Benchmark for zinc-blende ZnSe

### Melting point
| source | value | notes |
|---|---|---|
| expt. | 1525 °C, or 1798 K | cubic, single crystal |
| expt. | 1500 °C, or 1773 K | approximate |
| r²SCAN | 1604 K | calculated |

### Shear modulus
| source | value | notes |
|---|---|---|
| expt. | 28.5 GPa | polycrystal |
| expt. | 29.1 GPa | - |
| expt. | 29 GPa | polycrystal, 298 K |
| expt. | 28.9 GPa | polycrystal, ultrasonic pulse-echo overlap |
| vdW-DF2 | 23.5 GPa | calculated |
| PBE0 | 29.6 GPa | calculated |
| PBE | 27.18 GPa | calculated |
| PBE+U | 27.5 GPa | calculated |
| Stillinger-Weber (force field) | 26.92 GPa | calculated |
| r2SCAN0 | 30.9 GPa | calculated |
| optB86b-vdW | 27.1 GPa | calculated |
| PET-OMAD-S+D3(BJ) (machine-learned potential) | 28.1 GPa | calculated |
| optB88-vdW | 26.6 GPa | calculated |
| r²SCAN | 30 GPa | calculated |
| vdW-DF-cx | 19.66 GPa | calculated |
| HSE06 | 29 GPa | calculated |
| r2SCANh | 30.5 GPa | calculated |
| LDA | 31.1 GPa | calculated |

### Static dielectric constant
| source | value | notes |
|---|---|---|
| expt. | 9.1 | clamped |
| expt. | 9.2 | zincblende |
| expt. | 9 | cubic, 293 K |
| PBE+D3(BJ) | 10.15 | calculated |
| r2SCAN+rVV10 | 9.3 | calculated |
| PBE0 | 9.12 | calculated |
| PBEsol | 10.3 | calculated |
| HSE06 | 9.2 | calculated |
| revPBE+D3 | 9.75 | calculated |
| LDA | 10.1 | calculated |
| r2SCAN0 | 8.71 | calculated |
| BLYP | 12 | calculated |
| r²SCAN | 9.47 | calculated |
| HSEsol | 8.97 | calculated |
| PBE | 10.8 | calculated |
| PBE+D3 | 10.2 | calculated |
| HSE06+D3 | 8.7 | calculated |

### Young's modulus
| source | value | notes |
|---|---|---|
| expt. | 67.2 GPa | cubic |
| expt. | 69.6 GPa | - |
| revPBE+D3 | 70.4 GPa | calculated |
| BEEF-vdW | 67.5 GPa | calculated |
| PBE+D3 | 73.55 GPa | calculated |
| PBE+D3(BJ) | 71.76 GPa | calculated |
| r²SCAN | 78 GPa | calculated |
| PBEsol | 75.25 GPa | calculated |
| PET-OMat-S+D3(BJ) (machine-learned potential) | 71.76 GPa | calculated |
| PBE0 | 76.8 GPa | calculated |
| Stillinger-Weber (force field) | 70.61 GPa | calculated |
| r2SCAN+D3(BJ) | 80.73 GPa | calculated |
| AM05 | 76.3 GPa | calculated |
| LDA | 81.6 GPa | calculated |
| PBE | 70.34 GPa | calculated |
| HSE06 | 76 GPa | calculated |

### Bulk modulus
| source | value | notes |
|---|---|---|
| expt. | 60 GPa | cubic ZnS type, mean cation polyhedral modulus, equals crystal's by symmetry |
| revTPSS | 60.8 GPa | calculated |
| HSE06 | 62 GPa | calculated |
| BLYP | 48.4 GPa | calculated |
| PBE | 56.91 GPa | calculated |
| PBE0 | 62.8 GPa | calculated |
| RPBE | 50.2 GPa | calculated |
| PET-MAD, Reuss's bound at 300 K, on a structure that the potential relaxed and DFT didn't | 58.7 GPa | calculated |
| PBEsol | 65.53 GPa | calculated |
| r²SCAN | 65 GPa | calculated |
| LAK | 61.6 GPa | calculated |
| PET-MAD-S 1.6+D3(BJ) (machine-learned potential) | 63.37 GPa | calculated |
| SCAN | 65.7 GPa | calculated |
| revPBE | 51.8 GPa | calculated |
| MACE-MPA-0+D3(BJ) (machine-learned potential) | 65.18 GPa | calculated |

### TO phonon
| source | value | notes |
|---|---|---|
| expt. | 210 cm⁻¹ | zincblende, 300 K |
| expt. | 213 cm⁻¹ | - |
| expt. | 209 cm⁻¹ | zincblende, bulk sample |
| AM05 | 205 cm⁻¹ | calculated |
| PBEsol | 209 cm⁻¹ | calculated |
| r2SCAN-L | 200 cm⁻¹ | calculated |
| LDA | 218 cm⁻¹ | calculated |
| r²SCAN | 204 cm⁻¹ | calculated |
| LAK | 199 cm⁻¹ | calculated |
| HSE06 | 202 cm⁻¹ | calculated |
| r2SCAN+D4 | 208 cm⁻¹ | calculated |
| PET-MAD, harmonic, on a structure that the potential relaxed and DFT didn't | 208 cm⁻¹ | calculated |
| PBE0 | 203 cm⁻¹ | calculated |
| vdW-DF3-opt2 | 202 cm⁻¹ | calculated |
| SCAN | 207 cm⁻¹ | calculated |
| PBE | 194 cm⁻¹ | calculated |
| vdW-DF2 | 175 cm⁻¹ | calculated |